Computed values

1. Co2Ta (space group Fd-3m, #227), pressure: 12 GPa: DFT-PBEsol net magnetization 0.2 μ_B/atom
2. ClCs2F3Pd (space group Amm2, #38): DD-r2SCANH calculated lowest direct bandgap 6.624 eV
3. cubic perovskite BaRuO3 (space group Pm-3m): DFT (r2SCAN) average volume per atom 13 A^3/atom [expt.: BaRuO3 (R-3m): volume = 13.78 Å³/atom (diffraction)]
4. Cd3Te8Zn5 (space group R3m, #160): BEEF-vdW calculated bandgap energy 0.8 eV
5. Cs2I6Po (space group Fm-3m, #225), (110) biaxial strain, ε = +3%: HSE12 calculated bandgap energy 2.6 eV
6. Ge4HfNi6 (space group P-6m2, #187): hybrid DFT (HSE06) average volume per atom 13 A^3/atom
7. NaCu3S2 (space group R-3m): hybrid DFT (HSE06) (remark: doubtful: it includes the strain energy of another functional's geometry) formation energy -0.4 eV per atom
8. Ta6ON5 (space group I4/mmm): hybrid DFT (HSE06) calculated bandgap energy 0.0 eV
9. AlCu2O8Sc3 (space group R-3m, #166): DFT (r2SCAN) mean density of states in a window of roughly ±0.4 eV centred on E_F 0.239 states/eV per atom, near-E_F spin polarization -89.43 %, maximum spin magnetic moment on a single atom 0.699 μ_B
10. Y3PdAg2 (space group P4/mmm): DFT-PBEsol formation energy -0.5 eV per atom
11. Te4TiZr (space group P2/m, #10), (100) biaxial strain, ε = +1.2%: r2SCAN+rVV10 (remark: doubtful: the average over energy may be far from the value at the Fermi level itself, and can even change the other way) mean density of states in a window of roughly ±0.2 eV centred on E_F 0.313 states/eV per atom
12. AgBa2Pt3Sn4 (space group P-4m2, #115): AM05 formation energy -0.7 eV per atom
13. Cd3Mg3S2Se4 (space group P3m1, #156), -2% [11-20] uniaxial strain: hybrid DFT (HSE06) calculated bandgap energy 2.2 eV
14. As2AuK4Rb (space group R-3m, #166): hybrid DFT (HSE06) average volume per atom 33 A^3/atom
15. Bi3CoLa2Rh4 (space group P-4m2, #115): DFT-PBEsol second-order elastic constant C33 166.7 GPa, second-order elastic constant C44 30.27 GPa, maximum spin magnetic moment on a single atom 1.846 μ_B, Voigt-Reuss-Hill Poisson ratio ν_VRH 0.391, polycrystalline longitudinal sound velocity 3.827 km/s, v_t (polycrystal) 1.619 km/s
16. MoPb2S4Se2 (space group P-3m1, #164): SCAN (remark: doubtful) mean density of states in a window of roughly ±0.2 eV centred on E_F 0.487 states/eV per atom
17. AlNi4U (space group F-43m, #216), (001) biaxial strain, ε = +3%: hybrid DFT (HSE06) softest optical mode frequency at q = 0 (negative if unstable) -74.21 1/cm
18. GeH6Sr (space group R-3m, #166): RPA@r2SCAN formation energy 0.0 eV per atom
19. Pd2W3 (space group I4/mmm, #139), (110) biaxial strain, ε = +1%: hybrid DFT (HSE06) average volume per atom 15 A^3/atom
20. indium selenide bromide (InSeBr) (space group P3m1, #156): WC electron effective mass 0.19 m₀
21. AgFePt2 (space group P4/mmm, #123): N12 mean density of states in a window of roughly ±0.2 eV centred on E_F 0.669 states/eV per atom, mean Fermi velocity ⟨v_F⟩ 4.985 10⁵ m/s, near-E_F spin polarization -35.94 %, maximum spin magnetic moment on a single atom 2.792 μ_B, E_MCA (positive: easy axis, negative: easy plane) 0.765 meV/atom, MAE per unit volume (positive for easy-axis anisotropy) 8.345 MJ/m³
22. Ca2ClFeO3 (space group P4/nmm, #129), +2% equibiaxial strain in (001), other strain components zero: DFT (r2SCAN) net magnetization 0.7 μ_B/atom
23. PSeTi (space group Immm, #71): PET-OMat-S (machine-learned potential) (remark: without LO-TO splitting) ω_max(Γ) 342 1/cm
24. CuO4Sn3 (space group P4mm, #99), (001) biaxial strain, ε = -2%: vdW-DF mean density of states in a window of roughly ±0.4 eV centred on E_F 0.183 states/eV per atom
25. BiIn5S9 (space group Cm, #8): rev-vdW-DF2 average volume per atom 23 A^3/atom
26. Co2HfSc2Zr2 (space group P1, #1), [100] axis strained by +2%, remaining dimensions unchanged: hybrid DFT (HSE06) (remark: doubtful: the average over energy may be far from the value at the Fermi level itself, and can even change the other way) mean density of states in a window of roughly ±0.4 eV centred on E_F 0.834 states/eV per atom
27. NaO6ScTi2 (space group R3, #146), using the NaScPb2O6 cell parameters: DFT-PBEsol (remark: doubtful) directional harmonic mean hole mass ⟨1/m_h*⟩⁻¹ 7.578 m₀
28. C50H60N4S2 (space group P-1): rVV10 (remark: doubtful: the cell isn't fully relaxed) average volume per atom 9 A^3/atom [expt.: volume = 9.71 Å³/atom (293 K, diffraction)]
29. tetragonal YNbO4 (space group I41/a), +2% biaxial strain in the (001) plane: DFT-PBEsol calculated lowest direct bandgap 3.907 eV [expt.: unstrained YNbO4 (C2/c): band gap = 4.4 eV (transmittance)]
30. Br2Ca2FH (space group P-4m2, #115): MS2 formation energy -2.3 eV per atom
31. CdBi2S4 (space group R-3m): rev-vdW-DF2 electron effective mass 0.21 m₀
32. CdAl2O4 (space group Imma): HSE03 average volume per atom 11 A^3/atom